DFT results

Crystal & Symmetry & Case & Functional & Remark & Result & measured \\
\hline
delafossite CuInO2 & R-3m & -1% biaxial strain in the (0001) plane & AM05+U & - & calculated E$_{g}$ (direct) 1.175 eV & - \\
monoclinic PbSi$_{2}$N$_{4}$ & Cc & - & SCAN & doubtful: it includes the strain energy of another functional's geometry & formation energy -0.3 eV/atom & - \\
Y2ScAsN4 & Pmm2 & at 4 GPa & GGA-PBE & - & distance from N to its farthest first-shell neighbor 2.362 angstrom; volume strain ε$_{V}$ -2.886 % & - \\
tungsten(IV) sulfide & - & freestanding sheet & GGA-PBEsol & doubtful & work function 5.6 eV & - \\
tetragonal Mg$_{2}$Co$_{3}$Pt$_{3}$C$_{2}$ & P$\bar{4}$m2 & - & r²SCAN & - & lattice constant a 4.003 angstrom; cell length c 8.018 angstrom; crystal density 10.79 g/cm³; average nearest-neighbour interatomic distance 2.140 angstrom & - \\
rhombohedral ordered CdS$_{0.5}$Se$_{0.5}$ & R3m & - & GGA-PBE & - & orientationally averaged effective hole mass (harmonic average) 0.203 m₀ & - \\
orthorhombic InGa$_{2}$Sb$_{2}$As & Imm2 & - & LAK & doubtful: it includes the strain energy of another functional's geometry & formation energy -0.3 eV/atom & - \\
cubic Ba$_{2}$ZrSnO$_{6}$ & Fm$\bar{3}$m & - & WC & - & formation energy -2.9 eV/atom & - \\
rock-salt CaO & Fm-3m & at 3 GPa & TPSS & - & V/N 14 Å3/atom & CaO (Fm-3m) at ambient pressure: volume = 13.97 Å³/atom (293 K, diffraction) \\
trigonal Zr$_{4}$SSe$_{6}$Te & P3m1 & - & r²SCAN & - & DOS near E$_{F}$ (about ±0.4 eV) 0.119 states/eV per atom & - \\
trigonal ordered Cd$_{0.5}$Hg$_{0.5}$S & P3m1 & (10$\bar{1}$0) in-plane biaxial strain of +1.6% & GGA-PBEsol & without LO-TO splitting & highest phonon wavenumber at q = 0 (without LO–TO splitting) 284 cm-1 & - \\
trigonal ordered MgS$_{0.5}$Te$_{0.5}$ & P3m1 & - & PBE+D3(BJ) & without LO-TO splitting & highest phonon wavenumber at q = 0 (without LO–TO splitting) 354 cm-1 & - \\